DFT results

MnPt₅P (P4/mmm, no. 123)
functional: r2SCAN+rVV10
D(E) averaged from about 0.4 eV below to about 0.4 eV above E_F: 0.408 states/eV per atom
spin polarization near E_F: 21.91 %
maximum site-projected spin moment: 4.273 Bohr magnetons
experimental value: ordered moment 3.051 μB (for Mn, 9 K, powder neutron diffraction)

HfCrAl4 (Pmma), (001) surface, 19.7 Å film
functional: r2SCAN meta-GGA
specific surface energy: 1.1 J/m2

Ti₆Co₂NiPd₃ (Cmmm, no. 65)
functional: DFT (PBEsol)
remark: doubtful: the cell and its end members may not have kept one structure
mixing energy relative to Ti₂CoPd and Ti₂NiPd in the P4/mmm structure: 1.605 meV/atom

Ta₁₆V₂N₉ (C2/m, no. 12), middle pair
functional: PET-OMAD-S (machine-learned potential)
E_int of the pair (< 0 for attraction): -0.002 eV

SrBe₂P₂ (I4/mmm, no. 139), neutral P on the Be site (P_Be), supercell size: 25 atoms
functional: HSE06 hybrid DFT
theoretical maximum bandgap in the neighbourhood of the Fermi energy: 0.439 eV
theoretical E_LUMO − E_HOMO: 0.000 eV

AgIn₂ (Fm3̄m, no. 225)
functional: DFT (PBEsol)
remark: doubtful
D(E) averaged from about 0.4 eV below to about 0.4 eV above E_F: 0.341 states/eV per atom

(001)-oriented In surface (P4₁32, no. 213), 6.0 Å thick film
functional: DFT (PBEsol)
remark: doubtful
D(E) averaged from about 0.2 eV below to about 0.2 eV above E_F: 0.442 states/eV per atom

TiPd₁₂Sn₃ (P4/mmm, no. 123)
functional: r2SCAN meta-GGA
D(E) averaged from about 0.4 eV below to about 0.4 eV above E_F: 0.285 states/eV per atom

(112̄0)-oriented ordered Cd₀.₂₅Zn₀.₇₅Te surface (R3m, no. 160), 4.4 Å thick film
functional: DFT (PBEsol)
E_vac − E_CBM: 3.1 eV

(112̄0)-oriented Ta₂V₂CN₃ surface (P3m1, no. 156), 4.7 Å thick film
functional: HSE06 hybrid DFT
workfunction: 3.8 eV

BaWO4 (P21/m), S substituting for O (site 2 of 3), 1 in 16
functional: DFT-LDA
remark: doubtful: it includes the strain energy of another functional's geometry
ΔE_sub: 3.0 eV

ordered Cd₀.₂₅Hg₀.₂₅Zn₀.₅Te (P4̄m2, no. 115)
functional: SCAN+rVV10
theoretical maximum bandgap in the neighbourhood of the Fermi energy: 0.564 eV
theoretical E_LUMO − E_HOMO: 0.564 eV

Pt₃Ag₂, (0001) thin film, ca. 12 Å thick, outermost platinum exchanged for ruthenium
functional: r2SCAN meta-GGA
net magnetization: 0.7 Bohr magnetons per atom

Zr2Ta3Fe (R-3m)
functional: HSE06 hybrid DFT
remark: doubtful: it includes the strain energy of another functional's geometry
E_f: 0.1 eV per atom

B3AlNAs2P (Amm2)
functional: GFN1-xTB (tight binding)
average volume per atom: 13 Å³ per atom

CsLa2CuSe4 (Cmcm), Sb substituting for Se (next to 1 Cu), 1 in 16
functional: r2SCAN+D3(BJ)-ATM
remark: doubtful: it includes the strain energy of another functional's geometry
ΔE_sub: 3.2 eV